DFT results

In3Al2GaN5As (space group Cm) / MACE-MPA-0 (machine-learned potential) / atomic volume: 15.0 Å³/atom
Pd1 Sc5 Zn4 (space group P4/mmm) / PET-OMAD-S (machine-learned potential) / isotropic shear modulus μ (Hill approximation): 41.40 GPa / aggregate Young's modulus Y (VRH): 106.2 GPa / elastic stiffness constant C11: 113.8 GPa / elastic stiffness constant C12: 66.58 GPa / elastic stiffness constant C13: 65.48 GPa / elastic stiffness constant C33: 111.0 GPa
In1 Ni2 Sm2 (space group Cmmm) / DFT (PBEsol) / atomic volume: 20.8 Å³/atom
Ca2PbO3 (space group P-3m1) / LDA+U / hole effective mass (harmonic mean over directions): 0.659 m₀
4H-germanium (space group P63/mmc) / DFT (r2SCAN) / energy at which optical absorption first reaches 10 per micrometre: 1.808 eV / reflectance at 589 nm: 45.94 % / optical constant n at 589 nm: 4.926 / 589 nm extinction coefficient: 1.153 / optical constant n at 193 nm: 1.029 / 193 nm extinction coefficient: 2.740 [measured: Ge (amorphous): refractive index = 4 (long-wavelength limit)]
Au1 C2 Ge1 Hf4 (space group P-6m2) / DFT (r2SCAN) / unit-cell edge length a: 3.293 Å / lattice constant c: 13.72 Å / ρ_calc: 12.98 g/cm³ / average nearest-neighbor distance: 2.430 Å / min. C–1NN distance: 2.270 Å / distance from carbon to the furthest atom in its first coordination sphere: 2.295 Å
UB2C (space group R-3m) / DFT-LDA / magnetic moment: 0.29 μ_B/atom
Li2 Na1 Rh3 Se6 (space group R-3), keeping the NaLi2Rh3S6 lattice / TPSS / hole effective mass (harmonic mean over directions): 1.515 m₀
ordered PbWS1.5Se2.5 (space group P3m1) / DFT-LDA (remark: doubtful: it includes the strain energy of another functional's geometry) / ΔEf: -0.12 eV atom⁻¹
Pt1 Ti3 (space group Pm-3n), sheared by +2.25% between the [110] and [001] axes / optB88-vdW / D(E) averaged from about 0.2 eV below to about 0.2 eV above EF: 1.293 states/eV per atom
α-MoO3 (space group Pnma), +1.6% biaxial strain in the (010) plane / rev-vdW-DF2 / atomic volume: 13.1 Å³/atom [measured: unstrained MoO3 (Pnma): volume = 12.68 Å³/atom (293 K, diffraction)]
Zr2PtS6 (space group P-31m), +1% biaxial strain in the (0001) plane / DFT-LDA / atomic volume: 20.7 Å³/atom
Ge2 S1 Se2 Sn1 (space group Imm2) / DFT (r2SCAN) / calculated bandgap energy: 0.00 eV
As1 Ba1 Sb1 (space group P21/m), +1% axial strain along [001] at fixed cross-section / DFT (r2SCAN) / average nearest-neighbor distance: 2.961 Å / min. Sb–1NN distance: 2.905 Å / distance from antimony to the furthest atom in its first coordination sphere: 2.905 Å
Cs2Ag2HfSe4 (space group C222) / PET-OMat-S (machine-learned potential) / lowest optical phonon frequency at Γ (imaginary shown as negative): 24.97 1/cm
Hf1 S1 Se1 (space group C2/m), P = 3 GPa / rev-vdW-DF2 (remark: doubtful: the gap is so narrow that the bands may be inverted) / electron effective mass m*: 0.43 m₀
ordered In0.75Ga0.25As (space group Amm2), ε_biax = +1.5% in the (001) plane / DFT (r2SCAN) (remark: doubtful: the gap is so narrow that the bands may be crossed or inverted) / calculated smallest direct gap: 0.068 eV [measured: unstrained In0.75Ga0.25As (alloy, F-43m): band gap = 0.57 eV (13 K, photoluminescence)]
MgSn5O6 (space group P4mm) / DFT-LDA / hole effective mass (harmonic mean over directions): 1.249 m₀
La1 Ni1 Pt2 (space group P4/mmm) / DFT (PBEsol) / bulk modulus: 154 GPa
Al1 Li1 Pd1 Sc1 (space group F-43m), keeping the ScNiLiAl lattice / DFT (r2SCAN) / calculated bandgap energy: 0.00 eV
WS2 (space group P-6m2), +1.5% biaxial strain in the (0001) plane, other dimensions held / LC-ωPBE / calculated bandgap energy: 5.40 eV [measured: WS2 (P-6m2): band gap = 2.38 eV (film, 1 layer, 300 K, scanning tunnelling spectroscopy)]
C2 Ti1 Zr2 (space group Immm), ε_biax = +2% in the (001) plane / HSE12 / D(E) averaged from about 0.2 eV below to about 0.2 eV above EF: 0.359 states/eV per atom / strain energy: 15.22 meV per atom / mean in-plane stress (negative in compression): 8.247 GPa
O12 Ta1 Y6 (space group R-3) / DFT (PBEsol) / ΔEf: -3.49 eV atom⁻¹
Bi1 Rh1 S1 (space group P213), P = 3 GPa / TASK / calculated smallest direct gap: 1.039 eV